Computed values

Ti2ZnAl3 (Cmmm), (100) surface, 3.8 Å film by HSE12s (remark: doubtful: it includes the strain energy of another functional's geometry) => γ_surf 2.0 J m⁻²
(100) tetragonal USi2 surface (I41/amd, No. 141), 5.8 Å film by HSEsol => WF 3.8 eV; vs experiment: USi2 (phase not stated): work function 3 eV (thermionic emission)
tetragonal Cs3TlCd2Ti2O8 (P-4, No. 81) by BEEF-vdW => me* 0.73 m_0
tetragonal WMo14Al (P4/mmm, No. 123) by r2SCAN => a-axis lattice constant 6.292 Å, c-axis lattice parameter 6.296 Å
(11-20) hexagonal LiBeAs surface (P63mc, No. 186), 7.7 Å film by rev-vdW-DF2 => ionisation energy 4.2 eV
(11-20) trigonal Li6NCl3 surface (P-3m1, No. 164), 7.2 Å film by HSE06 => EA 1.5 eV
monoclinic SnNi2SeS2 (C2/m, No. 12) by rev-vdW-DF2 => N(E) within ~0.4 eV of EF 0.538 states/eV per atom
WMo3S4Te4 (Pmm2), neutral Te vacancy (next to 3 Mo), 24-atom cell by PBEsol+DMFT => maximum long-time d-shell magnetic moment in the paramagnetic phase 0.193 Bohr magnetons, maximum short-time (τ = 0) d-shell moment 1.802 Bohr magnetons
ScNbO4 (C2/c) by HSE06 => calculated energy gap 5.0 eV; vs experiment: ScNbO4 (P2/c): optical gap 4.8 eV (from a fit with excitons, not a Tauc plot, at room temperature, by diffuse reflectance, on a powder)
YPSe4, sheet by HSE06 => ionisation energy 6.7 eV
(001) inverse trirutile Cr2TeO6 surface, 9.1 Å film by HSE03 (remark: doubtful: the cell's symmetry or starting geometry may have kept it from a lower structure) => net spin moment 0.4 μ_B/atom
monoclinic YZn12 (C2/m, No. 12), Ga substitutional on Zn (site 3 of 3), 1 in 24 by LDA => N(E) within ~0.4 eV of EF 0.217 states/eV per atom
orthorhombic LuScMn2Ru2Si4 (C222, No. 21) by PBEsol => compression modulus 162 GPa
ZrSnS4, neutral Zr monovacancy in a sheet, 36-atom cell, from the pure elements by r2SCAN => defect formation enthalpy ΔHf 7.3 eV
(001) orthorhombic Ir6NiGa5 surface (Immm, No. 71), 19.1 Å film by HSE06 => net spin moment 0.2 μ_B/atom
D022 TiAl3 by r2SCAN => a-axis lattice constant 3.826 Å, c-axis lattice parameter 8.552 Å; vs experiment: a = 3.85 Å (tI8)
chalcopyrite CuInSe2 (I-42d), Ta substituting for In, 1 in 8 by HSE12s => calculated largest Eg near the Fermi energy 0.536 eV, calculated highest occupied to lowest unoccupied eigenvalue gap 0.299 eV, total magnetic moment per cell 2 Bohr magnetons, maximum local spin moment 1.234 Bohr magnetons; vs experiment: undoped CuInSe2 (I-42d): band gap 1.04 eV (298 K)
(100) tetragonal LaAgO surface (P4/nmm, No. 129), 8.0 Å film by HSE06 => EA 2.3 eV
monoclinic Y8P3S4 (C2/m, No. 12), neutral S monovacancy (site 3 of 3), 30-atom cell by vdW-DF3-opt1 => N(E) within ~0.4 eV of EF 0.431 states/eV per atom
(100) tetragonal WTi3C4 surface (I4/mmm, No. 139), 4.3 Å film by r2SCAN+SOC (remark: doubtful) => N(E) within ~0.2 eV of EF 0.367 states/eV per atom
(010) monoclinic Co4PdNi3 surface (C2/m, No. 12), 6.3 Å film by r2SCAN => average nearest-neighbour interatomic distance 2.378 Å, slab thickness d between the centres of the outermost atoms 5.325 Å, shortest interatomic distance d_min 2.323 Å
PtFeO2, (11-20) surface slab, about 8 Å thick (on the ordered crystal's own axes) by HSE03 => net spin moment 0.5 μ_B/atom
(100) tetragonal CaRhSb2 surface (P4/nmm, No. 129), 8.6 Å film by vdW-DF3-opt1 (remark: doubtful: it includes the strain energy of another functional's geometry) => γ_surf 0.8 J m⁻²
Y3C2 (R-3m), (11-20) surface, 7.2 Å film by vdW-DF3-opt2 => N(E) within ~0.2 eV of EF 0.394 states/eV per atom
monoclinic ordered Cd0.75Hg0.25Se0.5Te0.5 (Cm, No. 8), Sb substitutional on Te (next to 2 Cd and 2 Hg), 1 in 8 by r2SCAN => a-axis lattice constant 16.69 Å, lattice parameter b 4.431 Å, c-axis lattice parameter 7.804 Å, mean dopant-site bond length (CN = 4) 2.749 Å, lattice volume change on a per-atom basis -0.339 %
CuS2C2O6F6 (P-1), sheet, 1 layer by LDA (remark: doubtful) => WF 6.7 eV
Sc4PtAu2Zn (R-3m), (11-20) surface, 4.7 Å film by PBEsol => γ_surf 1.3 J m⁻²
hexagonal RbCdCO3F (P-6c2, No. 188), K substitutional on Rb, 1 in 6 by optB88-vdW (remark: doubtful: it includes the strain energy of another functional's geometry) => substitution energy E_sub 0.0 eV
orthorhombic GeSi2 (Pmna, No. 53), neutral Si monovacancy (next to 4 Si), 24-atom cell, Si-rich by r2SCAN => defect formation enthalpy ΔHf 3.5 eV
(110) cubic CuAlGe surface (F-43m, No. 216), 10.1 Å film by TM => WF 4.6 eV
orthorhombic ordered Hg0.2Zn0.8S0.2Te0.8 (Imm2, No. 44) by r2SCAN => me* 0.10 m_0
monoclinic SrLaFeSnO6 (Pc, No. 7), neutral O monovacancy (site 4 of 6), 40-atom cell by PBEsol (remark: not the ground state) => total magnetic moment per cell 18 Bohr magnetons, maximum local spin moment 3.731 Bohr magnetons